Calculated properties

hexagonal V-Zn-Ga compound VZnGa (P6<sub>3</sub>/mmc) by PBEsol+D3(BJ)-ATM -> density of states within about 0.2 eV of the Fermi energy 0.610 states/eV per atom, spin polarization near E<sub>F</sub> 42.77 %, largest atomic spin magnetic moment 0.927 Bohr magnetons, MCA energy (positive for easy-axis anisotropy) -0.065 meV per atom, magnetocrystalline anisotropy energy density (positive for an easy axis) -0.779 MJ/m³, local orbital moment on the most magnetic species -0.014 Bohr magnetons
orthorhombic lanthanum copper oxide La<sub>2</sub>Cu<sub>2</sub>O<sub>5</sub> (Pbam) by PET-MAD-S 1.6 (machine-learned potential) -> average volume per atom 12.2 Å^3/atom [experiment: volume 12.44 Å³/atom (10 K, diffraction)]
orthorhombic Ti-Co-Cu compound Ti<sub>7</sub>CoCu<sub>8</sub> (Pmm2), +3% uniaxial strain along [001], other dimensions held by PBEsol -> density of states within about 0.4 eV of the Fermi energy 0.678 states/eV per atom, strain energy E<sub>s</sub> 6.363 meV per atom, uniaxial tensile stress (negative in compression) 5.213 GPa
TeSe3O (P1) by PBEsol -> a 4.059 Å, unit-cell parameter b 6.240 Å, cell length c 9.761 Å, ρ 5.285 g/cm³, mean NN distance 2.246 Å, distance from selenium to the closest atom in its first coordination shell 2.328 Å
tetragonal nickel bismuth oxide NiBi<sub>2</sub>O<sub>6</sub> (P4<sub>2</sub>/mnm), no spin by r2SCAN -> computed energy gap 0.00 eV
orthorhombic scandium titanium arsenide ScTi<sub>2</sub>As (Cmcm) by PBEsol -> longitudinal sound velocity v<sub>l</sub> (polycrystalline) 6.038 km/s, polycrystalline transverse sound velocity 3.266 km/s, Debye temperature Θ<sub>D</sub> from the average sound velocity 418.7 K
tetragonal CuIn<sub>2</sub>PSe<sub>2</sub> (I-4m2) by LDA -> lowest zone-centre optic mode frequency (negative when imaginary) 48.96 1/cm
monoclinic titanium platinum selenide TiPt<sub>2</sub>Se<sub>6</sub> (C2/m) by rev-vdW-DF2 -> average volume per atom 22.0 Å^3/atom